Computed values

Formula; Symmetry; System; Functional; QP gap Eg from r2SCAN-based G0W0 [eV]; G0W0/r2SCAN lowest spin-allowed direct bandgap [eV]; CBM spin splitting (G0W0, r²SCAN starting point) [eV]; Energy separation between the spin-up and spin-down valence band maxima in single-shot GW starting from r2SCAN [eV]; lab value
α-NiS; P63/mmc; start: r²SCAN; G₀W₀@r2SCAN; 1.22; 1.46; 0.00; 0.00; band gap 0.15 eV (hexagonal NiAs-type, low-temperature phase, single crystal, optical reflectivity)
FeAl(BO3)2; R-3; start: r²SCAN; G₀W₀@r2SCAN; 4.07; 4.07; 0.00; 0.00; -